Simulation summary

1. trigonal Ag2SrTe2 in P-3m1, trigonal: DFT-PBEsol (remark: doubtful) static relative permittivity 15
2. rhombohedral F6PbPd in R-3, rhombohedral, -2% (0001) biaxial strain: HSE12s+SOC (remark: doubtful: it relaxed to a cell whose proportions differ from the given one's by over 8%) V/N 19 Å³ per atom
3. Sn3PbCl4I4 in P1: r²SCAN+rVV10 V/N 35 Å³ per atom
4. orthorhombic Al2Ga2LuTi2 in Imm2, orthorhombic: PET-OMAD-S (machine-learned potential) V/N 17 Å³ per atom
5. triclinic F4N2Nb in P-1, triclinic: r²SCAN+D3(BJ) mean density of states in a window of roughly ±0.2 eV centred on EF 0.478 states/eV per atom, Hill-averaged shear modulus GH 8.69 GPa, Young's modulus (Voigt–Reuss–Hill average) 22.27 GPa, Hill-averaged Poisson ratio 0.281
6. GaAl3As4 in P2/m: SCAN+rVV10 mean density of states in a window of roughly ±0.4 eV centred on EF 0.268 states/eV per atom
7. GeSiO4 in P2/c: DFT-PBEsol Debye temperature ΘD from the average sound velocity 911.5 K
8. tetragonal CoNi2 in I4/mmm, tetragonal, +0.5% (001) biaxial strain: DFT (r2SCAN) (remark: without LO-TO splitting) highest Γ-point phonon frequency 287 cm^-1
9. orthorhombic AlN2Sc in Pmn2_1, orthorhombic: DFT (r2SCAN) formation energy -1.7 eV atom⁻¹
10. 1T-Se2V in P-3m1, trigonal, -2% uniaxial deformation along [0001]: MGGAC net magnetic moment μ 0.4 μB/atom
11. NiCuSb2 in P-3m1, +1% biaxial strain in the (11-20) plane: HSEsol mean density of states in a window of roughly ±0.2 eV centred on EF 0.270 states/eV per atom, average vF 9.601 10⁵ m/s, energy relative to the unstrained structure 1.927 meV atom⁻¹, mean in-plane normal stress in the tension-positive convention 1.654 GPa
12. orthorhombic BPd2 in Pnnm, orthorhombic, -1.2% (100) biaxial strain: hybrid DFT (HSE06) calculated Eg 0.0 eV
13. orthorhombic BrCaI2K in Cmcm, orthorhombic: DFT (r2SCAN) average electron effective mass 0.65 m_0
14. tetragonal Ge3S8Sn in P-4, tetragonal: hybrid DFT (HSE06) calculated smallest valence-to-conduction band gap at the same k-point 3.396 eV
15. trigonal Ca2F6Sr in P-31m, trigonal, -0.8% (0001) biaxial strain: LDA (VWN) calculated Eg 6.5 eV
16. orthorhombic F in Cmce, orthorhombic, at 1 GPa: rVV10 (remark: without LO-TO splitting) highest Γ-point phonon frequency 867 cm^-1
17. monoclinic Ag3As11 in Cm, monoclinic, (001) biaxial strain, ε∥ = +2%, ε⊥ = 0: DFT (r2SCAN) energy relative to the unstrained structure 5.512 meV atom⁻¹
18. orthorhombic CNRuTi3 in Imm2, orthorhombic: DFT (r2SCAN) mean density of states in a window of roughly ±0.2 eV centred on EF 0.670 states/eV per atom, polarization-averaged intraband plasma energy 2.860 eV, bulk resistivity × MFP, directional mean 14.03 10⁻¹⁶ Ω m²
19. Ba2Zn2Al in C2/m: DFT (r2SCAN) V/N 30 Å³ per atom
20. rhombohedral KNaSe in R-3m, rhombohedral: DFT-PBEsol (remark: doubtful: the cell is unstable against strain in DFT) elastic stiffness constant C11 19.76 GPa, elastic stiffness constant C12 31.77 GPa, elastic stiffness constant C13 -3.19 GPa, elastic stiffness constant C33 24.64 GPa, elastic stiffness constant C44 -22.08 GPa
21. NiAs-type BaO in P6_3/mmc, hexagonal, +2.4% strain along the [1-100] axis, no transverse cell relaxation: B3LYP minimum optical phonon frequency ω_min at the Γ point (imaginary modes negative) 69.66 cm^-1
22. tetragonal O4SiZn2 in I-42m, tetragonal: DFT-PBEsol elastic stiffness constant C13 96.70 GPa, elastic stiffness constant C33 129.8 GPa, elastic stiffness constant C44 54.55 GPa, Hill-averaged Poisson ratio 0.351, aggregate compressional wave velocity VP 5.997 km s⁻¹, S-wave velocity of the polycrystalline material 2.873 km s⁻¹
23. rock-salt SY: DFT-PBEsol mean density of states in a window of roughly ±0.4 eV centred on EF 0.419 states/eV per atom, Hill-averaged shear modulus GH 47.32 GPa, Young's modulus (Voigt–Reuss–Hill average) 123.3 GPa, elastic stiffness constant C11 265.0 GPa, elastic stiffness constant C12 23.95 GPa, elastic stiffness constant C44 22.29 GPa [experiment: shear modulus 48.9 GPa (from the elastic constants, on a single crystal), Young's modulus 125.5 GPa (single crystal, isotropic average of ultrasonic single-crystal elastic constants), C11 250 GPa, C12 20 GPa, C44 30 GPa]
24. monoclinic F6SrZn2 in C2/m, monoclinic, -2.4% (001) biaxial strain: DFT-PBEsol energy relative to the unstrained structure 4.851 meV atom⁻¹, mean in-plane normal stress in the tension-positive convention -2.248 GPa
25. trigonal BeCd2Se3 in P3m1, trigonal: PET-OMat-S+D3(BJ) (machine-learned potential) (remark: without LO-TO splitting) highest Γ-point phonon frequency 542 cm^-1
26. monoclinic ClN3Sr in P2_1/m, monoclinic: DFT-PBEsol (remark: doubtful) directional harmonic mean hole mass ⟨1/mh*⟩⁻¹ 7.035 m_0
27. Hf3VN in Pm-3m, on the lattice of Hf3TiN: r²SCAN+SOC net magnetic moment μ 0.3 μB/atom
28. SiSe2 in P63mc: DFT (LDA) V/N 21 Å³ per atom [experiment: SiSe2 (Ibam): volume 28.28 Å³/atom (diffraction)]
29. CaNiN in P42/mmc: HSE12s calculated Eg 0.0 eV
30. trigonal GaO3Pb in P-31m, trigonal: DFT (r2SCAN) V/N 16 Å³ per atom
31. triclinic Br5ClIn2Tl2 in P1, triclinic: hybrid DFT (HSE06) (remark: doubtful: it includes the strain energy of another functional's geometry) TlInCl3–TlInBr3 mixing energy (R3 endmembers as reference) -0.207 meV atom⁻¹
32. Pd5Sn7 in I4mm: hybrid DFT (HSE06) (remark: without LO-TO splitting) highest Γ-point phonon frequency 203 cm^-1